Simulation summary

CrI2Br (C2/m) by r2SCAN+U+rVV10 => m*h (4° off [101]) 0.70 mₑ, mh* (∥ b) 0.93 mₑ, m*h (5° off [101̄]) 6.5 mₑ
AcCrO₄ (I4₁/amd, #141) by r2SCAN+U => ΔE to next VB (same spin) 2.18 eV
MgRhZn₄ (Pmma, #51) by r2SCAN => orbital-resolved DOS at EF for Rh 4d (eV⁻¹ per Rh atom) 0.39, orbital-resolved DOS at EF for Zn 3d (eV⁻¹ per Zn atom) 0.007
YbBiBr6 (R3) by r2SCAN+rVV10 => effective mass of electrons 23.00 mₑ
Sr6MgZn5 (Cmmm) by r2SCAN => atomic volume 30.4 Å³ per atom
Ni₅As₄ (C2/m, #12) by r2SCAN => ε2^inter(0.5 eV) 93, ε2^inter(0.75 eV) 57, ε2^inter(1 eV) 42, ε2^inter(1.25 eV) 30, ε2^inter(1.5 eV) 25, ε2^inter(2 eV) 17
TaRuS4 (Amm2) by r2SCAN+rVV10 => ε2^inter(0.5 eV) 0.15, ε2^inter(0.75 eV) 0.40, ε2^inter(1 eV) 1.1, ε2^inter(1.25 eV) 5.3, ε2^inter(1.5 eV) 7.3, ε2^inter(2 eV) 7.3
Sr₂Pt₄ZnGa₃ (P4̄m2, #115) by r2SCAN => ⟨q_Bader⟩(Sr) 1.44 e, ⟨q_Bader⟩(Pt) -1.18 e, ⟨q_Bader⟩(Zn) 0.37 e, ⟨q_Bader⟩(Ga) 0.49 e
Ca₈IrGa₂ (C2/m, #12) by r2SCAN => DOS at EF with SOC 0.73 per eV per atom
La₆YAg₅ (Cmmm, #65) by r2SCAN => ε1 at 633 nm -8.5, imaginary part of the dielectric constant at a wavelength of 633 nm 15
ZnSn₂F₆ (P2₁/c, #14) by r2SCAN shifted to the HSE06 gap => refractive index n along [010] at λ = 589 nm 1.66, principal index of refraction at λ = 589 nm with vibration direction 5° from c 1.67, refractive index n for 589 nm light polarised nearly normal to the b–c plane 1.68
Pd₃B (Imm2, #44) by r2SCAN => unscreened free-electron (Drude) plasma energy 5.35 eV, lowest of the three principal unscreened plasma energies 4.87 eV, plasmonic figure of merit −ε′/ε″ at 633 nm 0.45, solar absorptance of an opaque sample 37 %, daylight transmission at 10 nm thickness 28 %, bandwidth of hyperbolic dispersion 0.00 eV
CaLaRh₅As₂ (P4/mmm, #123) by r2SCAN => enthalpy of formation -0.74 eV per atom
CdGa₄Bi₄S (R3m, #160) by r2SCAN+rVV10 (remark: metallic, and in good metals electrons carry most of the heat) => bulk modulus divided by modulus of rigidity 2.01, longitudinal wave velocity 3.36 km s⁻¹, vt 1.84 km s⁻¹, Debye velocity 2.05 km s⁻¹, Debye temperature 196 K, κ_min 0.40 W/m·K
KSrCrCl6 (P-31c) by r2SCAN+U+rVV10 => DOS effective mass md* of the conduction band 15 mₑ, electron effective density of states (Nc) at 300 K 1.5e+21 cm⁻³, energy separation to the next conduction band of the same spin 0.00 eV, E_CBM(opposite spin) − E_CBM 1.31 eV, hole effective mass 8.3 mₑ, effective hole mass for density of states calculations 10 mₑ
CsCl-type TmIr by r2SCAN => atomic volume 18.8 Å³ per atom; vs observed: volume = 18.85 Å³/atom (diffraction)